Computed values

At the r2SCAN level, SnNb2B2 (space group Pmmn) shows a net spin moment of 0.00 μB per atom.

At the r2SCAN+U level, cubic FeBaO3 shows a net spin moment of 0.80 μB per atom. Experiment gives it a saturation moment per atom of 0.7 μB (cubic perovskite, powder, in a saturating field, magnetisation).

According to r2SCAN, Ca2As2O7 (space group Fd-3m) has a net spin moment of 0.00 μB per atom.

At the r2SCAN+rVV10 level, Sc2CsSe4 (space group R-3m) shows a net spin moment of 0.00 μB per atom.

According to r2SCAN, Ir2PdO6 (space group P4_2/mnm) (remark: the magnetic order is undecided) has a net spin moment of 0.11 μB per atom.

According to r2SCAN, Ni7Be5 (space group P-3m1) has a net spin moment of 0.00 μB per atom.

At the HSE06 level, Sn2TiO6 (space group Cmm2) shows a net spin moment of 0.00 μB per atom.

At the r2SCAN level, Sr2LaIn4B4N4 (space group P-6m2) (remark: the magnetic order is undecided) shows a net spin moment of 0.05 μB per atom.

At the r2SCAN level, LuMnN (space group P4/nmm) shows a net spin moment of 0.00 μB per atom.

According to r2SCAN+rVV10, PbW6Ta13 (space group P4/mmm) has a net spin moment of 0.00 μB per atom.

According to r2SCAN, Ir7Ba3O18 (space group R-3m) (remark: the magnetic order is undecided) has a net spin moment of 0.11 μB per atom.

According to r2SCAN, ScKS2 (space group R-3m) has a net spin moment of 0.00 μB per atom.